Computed values

PET-OMat-S (machine-learned potential) gives a nanosheet of ScAsSe₂Te a lowest q = 0 optical phonon frequency ν_opt (minus sign if imaginary) of 54.07 cm-1.

GGA-PBEsol gives monoclinic CdZn₂O₃ (space group Cm, No. 8) (+3.6% biaxial strain parallel to (001), zero out-of-plane strain) a strain energy per atom of 26.30 meV per atom and an average in-plane normal stress (+ tensile, − compressive) of 8.498 GPa.

optB88-vdW gives monoclinic TiNbAl₆ (space group C2/m, No. 12) a volume of 16.1 Å^3/atom.

PET-OMat-S (machine-learned potential) predicts that monoclinic VNbC (space group P2/m, No. 10) has an E_form of -0.47 eV atom⁻¹.

AM05 predicts that trigonal RhCo₂Ag (space group P3m1, No. 156) has an E_form of 0.22 eV atom⁻¹.

HSE06@PBE predicts that monoclinic Hf₃Si₃N₈ (space group Pm, No. 6) has a computed electronic band gap of 3.37 eV.

Measurements on SrHfO3 (Pnma) find a band gap of 6.1 eV (film, spectroscopic ellipsometry). r²SCAN gives orthorhombic SrHfO₃ (strontium hafnium oxide) (space group Amm2, No. 38) (at 10 gigapascals) a computed minimum direct band gap of 4.674 eV.

GGA-PBE predicts that orthorhombic Li₂AgAuPd₂O₄ (space group Pmm2, No. 25) (biaxially strained by -1% in the (100) plane) has a volume of 12.7 Å^3/atom.

SevenNet-0 (machine-learned potential) gives tetragonal ordered In₀.₂₅Sc₀.₂₅Al₀.₅N (space group P4̄2m, No. 111) a volume of 12.9 Å^3/atom.

PET-OMat-S (machine-learned potential) predicts that tetragonal Sr₂AgO₄ (space group I4/mmm, No. 139) (under uniaxial strain of +0.5% in the [100] direction) has a strain energy per atom of 0.208 meV per atom and a uniaxial stress (tension positive) of 0.877 GPa.

LDA (VWN) predicts that hexagonal YMn₂Al₃ (space group P6/mmm, No. 191) has a density of states N(E) averaged over approximately EF ± 0.4 eV of 0.906 states/eV per atom, a degree of spin polarisation around EF of -26.54 % and a largest single-site spin moment (m_max) of 2.346 μ_B.

GGA-PBEsol predicts that rhombohedral LiBiPb₂O₆ (space group R3, No. 146) (biaxially strained by -1% in the (0001) plane) has an a-axis lattice constant of 5.703 Å, a unit-cell edge length c of 14.71 Å, a density of 8.732 g/cm^3, an average nearest-neighbour interatomic distance of 2.169 Å, a d_min(O–first shell) of 2.136 Å and a longest O–X distance (X = first-shell neighbor) of 2.355 Å.